Calculated properties

With DFT (PBEsol), we obtain for AgAlSiS4 in I-4 a mean atomic volume of 21 Å^3/atom.

With DFT (PBEsol), we obtain for Cd2SnHgS2Te2 in Cm a mean atomic volume of 30 Å^3/atom.

With MACE-MPA-0+D3(BJ) (machine-learned potential), we obtain for Sr2HgO2Cl2 in C2/m (remark: doubtful: it relaxed to a cell whose proportions differ from the given one's by over 8%) a mean atomic volume of 23 Å^3/atom.

Calculations on GeTe2 in Pbcn with DFT (PBEsol) yield a mean atomic volume of 29 Å^3/atom.

Calculations on orthorhombic nickel monosilicide in Pnma with r2SCAN+rVV10 yield a mean atomic volume of 12 Å^3/atom. In experiments on it, the volume is 12.10 Å³/atom (diffraction).

Calculations on Cu2InAlS4 in I-42m with r2SCAN+rVV10 yield a mean atomic volume of 19 Å^3/atom.

With vdW-DF2, we obtain for MgZn3Se2Te2 in P3m1 ((0001) biaxial strain, ε = -3.6%) a mean atomic volume of 28 Å^3/atom.

With r2SCAN meta-GGA, we obtain for IrAg2Cu3 in P2/m a mean atomic volume of 14 Å^3/atom.

With HSE12s, we obtain for WMoSi3C5 in R3m a mean atomic volume of 11 Å^3/atom.

With MACE-MPA-0 (machine-learned potential), we obtain for Ti6Ga2C in P4/mmm a mean atomic volume of 15 Å^3/atom.

With r2SCAN+D4, we obtain for Ba2CN2Br2 in C2/m (-1% biaxial strain in the (001) plane) a mean atomic volume of 26 Å^3/atom.

With PET-MAD-S 1.6 (machine-learned potential), we obtain for cubic indium nitride (uniaxially strained by +1% along [110]) a mean atomic volume of 16 Å^3/atom. Measurements on unstrained InN (P63mc) find a volume of 15.39 Å³/atom (diffraction).

With r2SCAN+D3(BJ), we obtain for BiSbSe3 in P2/m a mean atomic volume of 28 Å^3/atom.

With HSEsol, we obtain for Li2CuPS4 in I-4 a mean atomic volume of 18 Å^3/atom.

Calculations on Ta5Pt in Cmmm with BEEF-vdW yield a mean atomic volume of 18 Å^3/atom.

With HSE06 hybrid DFT, we obtain for Fr4AuBr3 in Cmmm a mean atomic volume of 53 Å^3/atom.

Calculations on Zn5S2SeTe2 in R3m with Stillinger-Weber (force field) yield a mean atomic volume of 24 Å^3/atom.

With r2SCAN-L, we obtain for Rh4NiPtAl6 in I4/mmm a mean atomic volume of 13 Å^3/atom.

With HSE06 hybrid DFT, we obtain for In3GaAs3Sb in Pm (uniaxially strained by +1.5% along [001]) a mean atomic volume of 29 Å^3/atom.

Calculations on BaIBr (barium bromoiodide) in Pnma with PET-OMat-S (machine-learned potential) yield a mean atomic volume of 39 Å^3/atom.

Calculations on HfVPt2 in Imma with r2SCAN meta-GGA yield a mean atomic volume of 16 Å^3/atom.

With LAK, we obtain for NiAl4Ga in P4/mmm a mean atomic volume of 17 Å^3/atom.

With HSE06 hybrid DFT, we obtain for Ga3BN3As in P3m1 a mean atomic volume of 12 Å^3/atom.

Calculations on NbS2 (niobium disulfide) in R-3m with DFT-LDA yield a mean atomic volume of 18 Å^3/atom.